Si2C (space group P2/m, No. 10), neutral C self-interstitial, supercell of 24 atoms, under silicon-rich conditions; DFT (r2SCAN); E_form: 1.56 eV
In4TlI5 (space group Immm, No. 71), neutral In self-interstitial, relative to the pure elements, supercell of 30 atoms; DFT-PBEsol (remark: doubtful: the cells may differ in a second way, such as a distortion that only some of them made, so their differences needn't come from the stated change); E_form: 1.07 eV
Al2VTi (110) (space group P4/mmm, No. 123), 5.8 Å slab; DFT-PBEsol; electronic DOS in a window of about ±0.2 eV centered on the Fermi energy: 0.750 states/eV per atom; spin polarization ratio near the Fermi energy: -27.87 %; largest single-site spin moment (m_max): 1.025 μB
NbHf2CN2 (110) (space group I4mm, No. 107), 4.5 Å slab; DFT-PBEsol; theoretical energy gap: 0.00 eV
Ir2Ti2SiGe (space group P-6m2, No. 187); DFT-PBEsol; elastic stiffness c33: 372.8 GPa; elastic stiffness c44: 69.54 GPa; maximum zone-centre phonon frequency ω_max of the modelled cell: 350.7 cm-1; Hill-averaged Poisson ratio: 0.320; speed of sound (longitudinal, polycrystalline): 5.517 km/s; vt (polycrystal): 2.841 km/s
CsK3Sc4Te8 (space group Imm2); DFT (r2SCAN) (remark: doubtful); electron effective mass m*: 0.69 m_0
Mo15Ta (space group Pm-3m, No. 221), substitutional W impurity at the Mo site (site 2 of 4), 1 of 30 replaced; hybrid DFT (HSE06); energy of substitution: -0.02 eV
CrV5 (10-10) (space group P63/mmc, No. 194), 8.5 Å slab; hybrid DFT (HSE06); E_vac − EF: 4.12 eV
Mo6WNb3 (100) (space group P21/m, No. 11), 15.0 Å slab; DFT-PBEsol; E_surf: 3.34 J m⁻²
BiCaLi (100) (space group Pnma, No. 62), 11.5 Å slab; MACE-MPA-0 (machine-learned potential); E_surf: 0.79 J m⁻²
Zn2Hg2OF6 (space group Fd-3m, No. 227), neutral Ar in an interstitial position, 44-atom simulation cell; hybrid DFT (HSE06); theoretical largest gap near EF: 2.420 eV; theoretical energy of the lowest unoccupied state relative to the highest occupied state: 2.420 eV
Mn2Ge (space group P63/mmc, No. 194), substitutional Fe impurity at the Ge site, 1 of 12 replaced; PBEsol+DMFT; largest local d moment surviving at long times in the paramagnet: 3.319 μB; maximum instantaneous local moment of a d shell: 3.525 μB
Al2Cr (space group Cmcm, No. 63); DFT (r2SCAN); electronic DOS in a window of about ±0.4 eV centered on the Fermi energy: 0.318 states/eV per atom; largest single-site spin moment (m_max): 2.401 μB
Ba2WO5 (space group Pnma), Se substituting for O (site 3 of 4), 1 in 20; hybrid DFT (HSE06); theoretical largest gap near EF: 2.894 eV; theoretical energy of the lowest unoccupied state relative to the highest occupied state: 2.894 eV; vs experiment: undoped Ba2WO5 (Pnma): band gap = 3.9 eV (powder, UV-vis diffuse reflectance)
AlZn2Ti5 (space group I4/mmm, No. 139); PET-MAD-S 1.6 (machine-learned potential); elastic stiffness c44: 82.51 GPa; Hill-averaged Poisson ratio: 0.282; speed of sound (longitudinal, polycrystalline): 5.886 km/s; vt (polycrystal): 3.242 km/s; ΘD (elastic): 427.4 K
AuCsTeSe2 (001) (space group C2/c, No. 15), 14.5 Å slab; OFR2 (remark: doubtful: it includes the strain energy of another functional's geometry); E_surf: 0.13 J m⁻²
VAu2BaSe4 (space group I222, No. 23); hybrid DFT (HSE06); total magnetic moment per atom: 0.12 Bohr magnetons per atom
BaSn2Te3 (space group Pmc21), (110) surface, 4.1 Å film; hybrid DFT (HSE06); electron affinity (EA): 3.21 eV
Zr2Al4C5 (space group R-3m, No. 166), substitutional Bi impurity at the Zr site, 1 of 6 replaced; optB86b-vdW (remark: doubtful: it includes the strain energy of another functional's geometry); energy of substitution: 6.89 eV
YSc2Pd3 (space group P4/mmm), (110) surface, 4.7 Å film; r²SCAN+D3(BJ); electronic DOS in a window of about ±0.2 eV centered on the Fermi energy: 0.746 states/eV per atom
Ta2SrO6 (space group Pnma, No. 62), substitutional Bi impurity at the Sr site, 1 of 4 replaced; DFT (r2SCAN); a: 11.11 Å; lattice constant b: 7.677 Å; lattice parameter c: 5.563 Å; average distance from the dopant site to its 8 nearest neighbors: 2.534 Å; volume change per atom: -0.051 %
Heusler MnCo2Si (space group Fm-3m), Ga substituting for Si, 1 in 8; MVS; electronic DOS in a window of about ±0.4 eV centered on the Fermi energy: 0.527 states/eV per atom; spin polarization ratio near the Fermi energy: 4.05 %; total magnetic moment per cell: 40.45 μB; largest single-site spin moment (m_max): 3.272 μB
full-Heusler GaCo2V, substitutional Ir impurity at the Co site, Ir doping level: 6.25%; DFT-PBEsol; spin polarization ratio near the Fermi energy: 37.96 %; total magnetic moment per cell: 15.93 μB; largest single-site spin moment (m_max): 0.976 μB
K2AgCoH6 (space group P-3m1); DFT (r2SCAN); a: 5.611 Å; lattice parameter c: 5.073 Å
Ta2ZrC (100) (space group Cmmm, No. 65), 4.8 Å slab; DFT (r2SCAN); electronic DOS in a window of about ±0.2 eV centered on the Fermi energy: 0.873 states/eV per atom
RhV2C (11-20) (space group R3m, No. 160), 4.3 Å slab; DFT-PBEsol; E_vac − EF: 4.32 eV
InCl3, Ti substituting for In in a sheet, 1 in 8; DFT-PBEsol; ionisation energy: 5.23 eV
Zn2Pd5La2 (space group P4/mmm, No. 123), neutral Zn monovacancy, 36-atom simulation cell; DFT-PBEsol; electronic DOS in a window of about ±0.4 eV centered on the Fermi energy: 0.428 states/eV per atom
FeF2 (001) (space group Pbcn, No. 60), 9.8 Å slab; hybrid DFT (HSE06) (remark: not the ground state); largest single-site spin moment (m_max): 3.604 μB
SrRhGeSi2 (space group I4mm), neutral Sr vacancy, 25-atom cell, from the pure elements; r²SCAN+rVV10; E_form: 3.98 eV
Cu2Ti3 (110) (space group I4/mmm, No. 139), 8.7 Å slab; HSEsol (remark: doubtful: it includes the strain energy of another functional's geometry); E_surf: 1.97 J m⁻²
Ta5Nb3Si6 (space group Amm2); SevenNet-l3i5 (machine-learned potential); modulus of rigidity (Hill average): 43.54 GPa; VRH Young's modulus: 121.0 GPa; maximum zone-centre phonon frequency ω_max of the modelled cell: 378.7 cm-1; ΔE_mix vs. I4/mmm Nb4Si3 and I4/mmm Ta4Si3: -5.377 meV/atom; Hill-averaged Poisson ratio: 0.390; speed of sound (longitudinal, polycrystalline): 4.912 km/s